Computed values

With v2-sregTM, we obtain for hexagonal AgMnS<sub>2</sub> in No. 194 (in the unit cell of AgNiS<sub>2</sub>) a net spin moment of 0.5 μ_B/atom.

Calculations on tetragonal CaAuZn<sub>2</sub>Ge in No. 107 with WC yield a computed electronic band gap of 0.0 eV.

With HSE06+D3, we obtain for Sr2CaCl6 in Immm a computed lowest direct band-gap energy E<sub>dir</sub> of 6.635 eV.

In the lab, unstrained Ni3Fe (Pm-3m) shows a = 3.545 Å (diffraction). Calculations on L12 Ni<sub>3</sub>Fe (+1.5% (111) biaxial strain) with r²SCAN yield an a of 3.540 Å, a density of 8.686 g/cc, a ⟨d<sub>NN</sub>⟩ of 2.484 Å, a minimum distance from Ni to its nearest neighbors of 2.484 Å, a maximum distance from Ni to its first-shell neighbors of 2.522 Å and a relative change in the (111) interplanar spacing of -0.811 %.

Calculations on orthorhombic Cs<sub>2</sub>Ag<sub>2</sub>NiPdSe<sub>4</sub> in No. 25 with BLYP (remark: doubtful: it includes the strain energy of another functional's geometry) yield a ΔH<sub>f</sub> of -0.4 eV/atom.

With rev-vdW-DF2, we obtain for hexagonal Pd<sub>2</sub>Sn<sub>3</sub> in No. 194 a cell volume per atom of 23 Å3/atom.

Calculations on orthorhombic Ta<sub>2</sub>Nb<sub>2</sub>Ru<sub>5</sub> in No. 71 with optB88-vdW (remark: doubtful: it includes the strain energy of another functional's geometry) yield a ΔH<sub>f</sub> of -0.2 eV/atom.

Calculations on monoclinic YAgSSe in No. 4 (pressurized to 8 GPa) with AM05 yield a computed electronic band gap of 0.8 eV.

With HSEsol, we obtain for monoclinic Pd<sub>2</sub>Ni<sub>3</sub>In<sub>2</sub> in No. 12 a cell volume per atom of 14 Å3/atom.

With GGA-PBEsol, we obtain for tetragonal Ru<sub>2</sub>CoAl<sub>3</sub> in No. 123 a cell volume per atom of 13 Å3/atom.

With PET-OMAD-S (machine-learned potential), we obtain for ScSbTe in P4/nmm a ΔH<sub>f</sub> of -0.9 eV/atom.

Calculations on ZrFe2Sn in Fm-3m (on the lattice of ZrRu2Sn) with PBEsol+DMFT yield a largest persistent d-electron local moment in the paramagnet of 0.754 μB, a max. d-shell μ<sub>inst</sub> of 1.907 μB and a mass enhancement m*/m of 2.383.

With HSEsol, we obtain for trigonal Pb<sub>3</sub>SrTa<sub>2</sub>O<sub>9</sub> in No. 164 (in the unit cell of Ba<sub>3</sub>SrTa<sub>2</sub>O<sub>9</sub>) a computed electronic band gap of 3.7 eV.

With LDA, we obtain for cubic Hf<sub>4</sub>O in No. 221 a density of electronic states g(E) within roughly 0.2 eV on either side of the Fermi level of 0.732 states/eV per atom.

Calculations on monoclinic C<sub>8</sub>H<sub>12</sub> in No. 15 with PET-MAD-S 1.6+D3(BJ) (machine-learned potential) yield a lowest optical-branch frequency at the BZ center (negative for an imaginary mode) of 45.78 cm⁻¹.

Calculations on trigonal HfZrVSe<sub>6</sub> in No. 149 with rev-vdW-DF2 yield a cell volume per atom of 23 Å3/atom.